When Ni6SnSb (P-6m2) (1 + 1 superlattice) is calculated with r²SCAN-L, the calculated band-gap energy is 0.00 eV.

When zinc-blende CdSe (F-43m) is calculated with PBEsol, the atomic volume is 28.2 A^3/atom. In the lab, CdSe (P63mc) shows a volume of 28.05 Å³/atom (diffraction).

When Ir<sub>3</sub>NiAu (P2/m) (superlattice with 1/1 periodicity) is calculated with PBEsol, the calculated band-gap energy is 0.00 eV.

We ran SG4 on Ca<sub>2</sub>MoSeO<sub>8</sub> (P2/c) (superlattice with 2/2 periodicity) and found that its electron band mass is 3.14 m_0.

When beta-Cu<sub>3</sub>Ti is calculated with AM05 (remark: doubtful: it includes the strain energy of another functional's geometry), the formation energy per atom is -0.09 eV per atom.

When HgCu<sub>2</sub>SbSe<sub>2</sub>S<sub>2</sub> (Fmm2) (superlattice with 1/1 periodicity) is calculated with MN12-L (remark: doubtful: the average over energy may be far from the value at the Fermi level itself, and can even change the other way), the electronic density of states near the Fermi level (within about 0.4 eV) is 0.310 states/eV per atom.

We ran r²SCAN+rVV10 on BaAgS<sub>2</sub> (Cmcm) and found that its formation energy per atom is -1.28 eV per atom.

We ran r2SCAN on Mo<sub>2</sub>SiP (P2<sub>1</sub>/c) (superlattice with 2/2 periodicity) and found that its mean P–neighbor distance (8 nearest neighbors) is 2.551 Å and its mean Si–neighbor distance (8 nearest neighbors) is 2.570 Å.

When AgLaPt<sub>2</sub>Al<sub>2</sub> (P-3m1) is calculated with r2SCAN, the lattice constant a is 4.356 Å, the lattice parameter c is 7.060 Å, the volumetric mass density is 9.889 g cm⁻³, the average nearest-neighbour interatomic distance is 2.693 Å and the mean Pt–neighbor distance (10 nearest neighbors) is 2.875 Å.

We ran PBEsol on Nb<sub>2</sub>CoIrSi<sub>2</sub> (P-4m2) (superlattice with 2/2 periodicity) and found that its atomic volume is 15.8 A^3/atom.

When Zr<sub>4</sub>MnFeZn<sub>2</sub> (P4/mmm) (superlattice with 1/1 periodicity) is calculated with PBEsol, the electronic density of states near the Fermi level (within about 0.4 eV) is 0.759 states/eV per atom.

We ran AM05 on CaPd<sub>2</sub>GeSi (I4mm) and found that its electronic density of states near the Fermi level (within about 0.4 eV) is 0.522 states/eV per atom.

We ran vdW-DF2 on Ni<sub>2</sub>Sn<sub>2</sub>Al (P-3m1) (remark: doubtful: it includes the strain energy of another functional's geometry) and found that its formation energy per atom is 0.12 eV per atom.

We ran r2SCAN on Sr<sub>2</sub>MnZnO<sub>2</sub>Se<sub>2</sub> (P3m1) and found that its electron band mass is 0.21 m_0.

When Eu<sub>2</sub>Li<sub>2</sub>Te<sub>2</sub>HF (P-4m2) (superlattice with 1/1 periodicity) is calculated with PBEsol, the net spin moment is 1.75 μ_B/atom.

We ran HSE06 on Y2SnGe (Amm2) (1 + 1 superlattice) and found that its formation energy per atom is -0.91 eV per atom.